First-principles data

According to r²SCAN+U, BaEr2CoO5 (Immm) has a volume of 13 Å³ per atom. Measurements on BaEr2CoO5 (Immm) find a volume of 13.67 Å³/atom (diffraction).
According to r²SCAN+U, BaNi3FeO8 (C2/m) has a volume of 14 Å³ per atom.
According to Boltzmann equation in PET-MAD, on a structure that the potential relaxed and DFT didn't, Cs3Ba2SbBr4 (R-3m) (temperature: 300) has a mean lattice thermal conductivity at 300 K by the Boltzmann equation in a learned potential of 0.41 W/(m K), a lattice thermal conductivity in its best direction at 300 K by the Boltzmann equation in a learned potential of 0.44 W/(m K), a lattice thermal conductivity in its worst direction at 300 K by the Boltzmann equation in a learned potential of 0.35 W/(m K), a ratio of the best direction's lattice thermal conductivity to the worst's at 300 K by the Boltzmann equation in a learned potential of 1.27, a mean lattice thermal conductivity with one isotope of each element at 300 K by the Boltzmann equation in a learned potential of 0.41 W/(m K) and a mean width of the phonons, as a share of their frequency, at 300 K by the Boltzmann equation in a learned potential of 7.1 %.
At the HSEsol level, vacancy-ordered double perovskite Rb2PdI6 shows a formation energy of -0.9 eV per atom.
At the r2SCAN meta-GGA level, NaPtSb (P213) shows a density of 7.26 g/cm³, a cohesive energy of 3.57 eV/atom and a states at Fermi level of 0.23 per eV per atom.
At the r2SCAN meta-GGA level, PbHgF4 (P4/mmm) shows a shear modulus of 11 GPa and a Young's modulus of 33 GPa.
According to HSE06 hybrid DFT, Ca2CdSb2 (Cmc21) has a calculated least direct gap of 1.06 eV.
According to r2SCAN meta-GGA, Ca2CuNiN2 (P42/mnm) has a volume of 15 Å³ per atom.
At the r2SCAN meta-GGA level, GdHfIr2 (Fm-3m) shows a net magnetic moment of 1.7 μB per atom.
According to r2SCAN meta-GGA, LiSrYF6 (P3) has a density of 4.46 g/cm³, an energy above competing phases of 55 meV/atom and a cohesive energy of 5.49 eV/atom.
At the r2SCAN meta-GGA level, NaTl2YF6 (Fm-3m) shows a volume of 17 Å³ per atom.
According to DFT (PBE), CsFe2O3Cl (R3m) has a volume of 26 Å³ per atom.